First-principles data

1. rhombohedral InBNSb (space group R3m), +0.75% [11-20] uniaxial strain: PBEsol unit cell dimension a 3.616 angstrom, unit-cell edge length c 18.08 angstrom, theoretical density 6.327 g/cm³, mean nearest-neighbor separation 1.886 angstrom, smallest first-neighbour distance of nitrogen 1.514 angstrom, distance from N to its farthest first-shell neighbor 1.514 angstrom
2. orthorhombic MnFe2Co8Ni (space group Cmm2), -3.6% (001) biaxial strain: PBE unit cell dimension a 3.416 angstrom, b-axis length 10.24 angstrom, unit-cell edge length c 7.430 angstrom, theoretical density 8.901 g/cm³, mean nearest-neighbor separation 2.406 angstrom, smallest first-neighbour distance of manganese 2.439 angstrom
3. rhombohedral CoNi4Si10 (space group R-3m), P = 3 GPa: PBEsol unit cell dimension a 3.771 angstrom, unit-cell edge length c 46.17 angstrom, theoretical density 5.034 g/cm³, mean nearest-neighbor separation 2.290 angstrom, smallest first-neighbour distance of silicon 2.251 angstrom, distance from Si to its farthest first-shell neighbor 2.660 angstrom
4. monoclinic Ag2In (space group Cm): r²SCAN unit cell dimension a 14.46 angstrom, b-axis length 3.152 angstrom, unit-cell edge length c 5.034 angstrom, theoretical density 9.608 g/cm³, mean nearest-neighbor separation 2.916 angstrom, β angle of the conventional unit cell 95.26 degrees
5. B2 RhAl, P = 15 GPa: r²SCAN unit cell dimension a 2.918 angstrom, theoretical density 8.680 g/cm³, mean nearest-neighbor separation 2.527 angstrom, smallest first-neighbour distance of rhodium 2.527 angstrom, distance from Rh to its farthest first-shell neighbor 2.527 angstrom, dilatation ΔV/V -5.883 %; vs observed: RhAl (B2, Pm-3m) at ambient pressure: a = 2.981 Å; RhAl (Pm-3m) at ambient pressure: density = 8.1 g/cm³ (X-ray)
6. orthorhombic CuInSiO4 (space group I212121): r²SCAN unit cell dimension a 6.555 angstrom, b-axis length 6.777 angstrom, unit-cell edge length c 7.724 angstrom, theoretical density 5.234 g/cm³, mean nearest-neighbor separation 1.762 angstrom, smallest first-neighbour distance of silicon 1.638 angstrom
7. monoclinic WMoS2Se2 (space group Pm): PBE+D3(BJ) unit cell dimension a 5.576 angstrom, b-axis length 3.219 angstrom, unit-cell edge length c 6.455 angstrom, theoretical density 7.510 g/cm³, mean nearest-neighbor separation 2.445 angstrom, β angle of the conventional unit cell 106.7 degrees
8. orthorhombic KAlSTe (space group Pmm2): r²SCAN unit cell dimension a 3.895 angstrom, b-axis length 4.246 angstrom, unit-cell edge length c 7.778 angstrom, theoretical density 2.914 g/cm³, mean nearest-neighbor separation 2.585 angstrom
9. monoclinic Y2TaNbO8 (space group C2), -1.5% [001] uniaxial strain: PBEsol unit cell dimension a 6.929 angstrom, b-axis length 10.96 angstrom, unit-cell edge length c 4.971 angstrom, theoretical density 6.679 g/cm³, mean nearest-neighbor separation 1.954 angstrom, smallest first-neighbour distance of oxygen 1.849 angstrom
10. alpha-GaPO4 (space group P3121): LDA unit cell dimension a 4.831 angstrom, unit-cell edge length c 10.96 angstrom, theoretical density 3.702 g/cm³, mean nearest-neighbor separation 1.580 angstrom; vs observed: a = 4.899, c = 11.034 Å (293 K, diffraction), density = 3570 kg/m³
11. rhombohedral Ge2C3 (space group R3m): rVV10 unit cell dimension a 2.921 angstrom, unit-cell edge length c 47.33 angstrom, theoretical density 5.165 g/cm³, mean nearest-neighbor separation 1.804 angstrom, smallest first-neighbour distance of germanium 1.874 angstrom, distance from Ge to its farthest first-shell neighbor 2.555 angstrom
12. trigonal W2S3Te (space group P3m1), -1% [1-100] uniaxial strain: rev-vdW-DF2 unit cell dimension a 3.233 angstrom, unit-cell edge length c 12.84 angstrom, theoretical density 8.401 g/cm³, mean nearest-neighbor separation 2.469 angstrom, smallest first-neighbour distance of tellurium 2.711 angstrom, distance from Te to its farthest first-shell neighbor 2.718 angstrom
13. orthorhombic Hf3ZrO8 (space group Pmm2), -0.8% (100) biaxial strain: PBEsol unit cell dimension a 3.584 angstrom, b-axis length 7.064 angstrom, unit-cell edge length c 5.101 angstrom, theoretical density 9.705 g/cm³, mean nearest-neighbor separation 2.061 angstrom, smallest first-neighbour distance of oxygen 2.052 angstrom
14. Cu2AsCl (space group P3m1), +2% biaxial strain in the (0001) plane: PBEsol unit cell dimension a 3.387 angstrom, unit-cell edge length c 6.827 angstrom, theoretical density 5.814 g/cm³, mean nearest-neighbor separation 2.357 angstrom, smallest first-neighbour distance of chlorine 2.249 angstrom, distance from Cl to its farthest first-shell neighbor 2.478 angstrom
15. rhombohedral PbMg3S4 (space group R3m), P = 1 GPa: PBE unit cell dimension a 4.057 angstrom, unit-cell edge length c 42.52 angstrom, theoretical density 3.356 g/cm³, mean nearest-neighbor separation 2.498 angstrom, smallest first-neighbour distance of lead 2.761 angstrom, distance from Pb to its farthest first-shell neighbor 3.041 angstrom
16. orthorhombic PdNi7 (space group Pmmm): PBE unit cell dimension a 2.559 angstrom, b-axis length 3.515 angstrom, unit-cell edge length c 10.23 angstrom, theoretical density 9.335 g/cm³, mean nearest-neighbor separation 2.472 angstrom, smallest first-neighbour distance of nickel 2.455 angstrom
17. monoclinic Mg3CdZn2O6 (space group Cm), -2% (001) biaxial strain: PBE unit cell dimension a 11.91 angstrom, b-axis length 3.279 angstrom, unit-cell edge length c 8.048 angstrom, theoretical density 4.476 g/cm³, mean nearest-neighbor separation 1.999 angstrom, smallest first-neighbour distance of oxygen 1.955 angstrom
18. hexagonal Li3Ca2Ni (space group P63/mmc): PBE unit cell dimension a 5.589 angstrom, unit-cell edge length c 9.693 angstrom
19. rhombohedral TaVCSi (space group R3m), P = 10 GPa: PBE unit cell dimension a 2.985 angstrom, unit-cell edge length c 19.23 angstrom, theoretical density 9.132 g/cm³, mean nearest-neighbor separation 2.194 angstrom, smallest first-neighbour distance of silicon 2.616 angstrom, distance from Si to its farthest first-shell neighbor 2.985 angstrom
20. trigonal CdZnSeTe (space group P3m1): PBEsol unit cell dimension a 4.264 angstrom, unit-cell edge length c 7.132 angstrom, theoretical density 5.684 g/cm³, mean nearest-neighbor separation 2.587 angstrom
21. orthorhombic Pb3F5Br (space group Cmc21), P = 4.5 GPa: r²SCAN unit cell dimension a 4.177 angstrom, b-axis length 7.239 angstrom, unit-cell edge length c 21.02 angstrom, theoretical density 8.322 g/cm³, mean nearest-neighbor separation 2.486 angstrom
22. KFe2As2 (space group I4/mmm), -1.5% uniaxial strain along [110]: PBE unit cell dimension a 3.700 angstrom, unit-cell edge length c 14.39 angstrom, theoretical density 5.069 g/cm³, mean nearest-neighbor separation 2.552 angstrom, smallest first-neighbour distance of potassium 3.373 angstrom, distance from K to its farthest first-shell neighbor 4.045 angstrom; vs observed: unstrained KFe2As2 (ThCr2Si2-type tetragonal (122-type), I4/mmm): a = 3.841, c = 13.837 Å (powder)
23. Ba2Sn (space group Pnma), +4.5% uniaxial strain along [001]: PBE unit cell dimension a 8.680 angstrom, b-axis length 5.627 angstrom, unit-cell edge length c 11.20 angstrom, theoretical density 4.778 g/cm³, mean nearest-neighbor separation 3.625 angstrom, smallest first-neighbour distance of barium 3.583 angstrom
24. orthorhombic FeBiI (space group Pmn21), -0.75% [001] uniaxial strain: PBEsol unit cell dimension a 3.744 angstrom, b-axis length 5.847 angstrom, unit-cell edge length c 6.469 angstrom, theoretical density 9.185 g/cm³, mean nearest-neighbor separation 2.606 angstrom, smallest first-neighbour distance of bismuth 2.606 angstrom
25. CoNiSn4 (space group P4/mmm): PBEsol unit cell dimension a 4.350 angstrom, unit-cell edge length c 6.133 angstrom, theoretical density 8.477 g/cm³, mean nearest-neighbor separation 2.656 angstrom
26. orthorhombic Fe3NiB2 (space group Cmcm), -2% (001) biaxial strain: r²SCAN unit cell dimension a 6.967 angstrom, b-axis length 7.120 angstrom, unit-cell edge length c 4.260 angstrom, theoretical density 7.790 g/cm³, mean nearest-neighbor separation 2.118 angstrom, smallest first-neighbour distance of iron 2.142 angstrom
27. orthorhombic Ba2TiPbO6 (space group Amm2), -1.5% (001) biaxial strain: r²SCAN unit cell dimension a 8.037 angstrom, b-axis length 5.862 angstrom, unit-cell edge length c 6.080 angstrom, theoretical density 7.255 g/cm³, mean nearest-neighbor separation 2.124 angstrom, smallest first-neighbour distance of barium 2.819 angstrom
28. Ga2BP3 (space group P3m1): r²SCAN unit cell dimension a 3.647 angstrom, unit-cell edge length c 9.033 angstrom, theoretical density 3.882 g/cm³, mean nearest-neighbor separation 2.162 angstrom
29. hexagonal SiO2 (space group P6422): LDA unit cell dimension a 5.026 angstrom, unit-cell edge length c 5.512 angstrom, theoretical density 2.482 g/cm³, mean nearest-neighbor separation 1.599 angstrom, minimum Si–neighbor distance d_min 1.599 angstrom; vs observed: a = 5.02, c = 5.48 Å (high-quartz, high-temperature form), density = 2533 kg/m³ (β-quartz, high-temperature phase)
30. tetragonal VN (space group P4/nmm): PBE unit cell dimension a 2.877 angstrom, unit-cell edge length c 4.232 angstrom, theoretical density 6.158 g/cm³, mean nearest-neighbor separation 2.044 angstrom, smallest first-neighbour distance of nitrogen 2.044 angstrom, distance from N to its farthest first-shell neighbor 2.177 angstrom; vs observed: VN (cubic, Fm-3m): density = 6.11 g/cm³
31. hexagonal LuGaO3 (space group P63/mmc), +1% (0001) biaxial strain: PBEsol unit cell dimension a 3.452 angstrom, unit-cell edge length c 11.43 angstrom, theoretical density 8.242 g/cm³, mean nearest-neighbor separation 1.978 angstrom, smallest first-neighbour distance of oxygen 1.895 angstrom, distance from O to its farthest first-shell neighbor 1.993 angstrom; vs observed: unstrained LuGaO3 (phase not stated): density = 8.8 g/cm³
32. tetragonal PtAu (space group P4/mmm): PBEsol unit cell dimension a 2.812 angstrom, unit-cell edge length c 4.032 angstrom, theoretical density 20.42 g/cm³, mean nearest-neighbor separation 2.812 angstrom, smallest first-neighbour distance of gold 2.812 angstrom, distance from Au to its farthest first-shell neighbor 2.832 angstrom